SrPb2Te3 (space group P-3m1, No. 164)
functional: HSE06 hybrid DFT
absorption edge at α = 10 μm⁻¹: 2.313 eV
reflectance (589 nm): 40.44 %
refractive index at 589 nm: 4.489
589 nm extinction coefficient: 0.127
refractive index at 193 nm: 0.850
193 nm extinction coefficient: 1.439

Sr3NiO4 (space group R-3c, No. 167)
functional: r2SCAN meta-GGA
E_f: -2.49 eV atom⁻¹

K4InBrCl4 (space group Cm, No. 8), +1.2% biaxial strain in the (001) plane
functional: GGA-PBEsol
remark: doubtful
electron effective mass: 0.63 mₑ

Mg2NiAl (space group P63/mmc, No. 194), -0.75% uniaxial strain along [1-100]
functional: GGA-PBEsol
mean density of states in a window of roughly ±0.2 eV centred on EF: 0.343 states/eV per atom
E(ε) − E(0): 0.294 meV per atom
tension-positive uniaxial stress: -0.795 GPa

D019 MoCo3 (space group P63/mmc, No. 194)
functional: GGA-PBEsol
E_f: -0.11 eV atom⁻¹
experiment: formation enthalpy -21.2 kJ/mol (298 K, solid-electrolyte emf data)

Fe2Sn (space group P-3m1, No. 164)
functional: HSE06 hybrid DFT
total magnetic moment per atom: 1.93 μB/atom

Ta2VO6 (space group P42/mnm, No. 136), +2% biaxial strain in the (100) plane, other dimensions held
functional: r2SCANh
remark: not the ground state
total magnetic moment per atom: 0.33 μB/atom

CdZnSSe (space group P63mc, No. 186), -1% biaxial strain in the (10-10) plane
functional: HSE06 hybrid DFT
theoretical band-gap energy: 2.26 eV
experiment: Cd0.5Zn0.5S0.5Se0.5 (wurtzite, P63mc): band gap 2.45 eV (film, 300 K, optical transmission)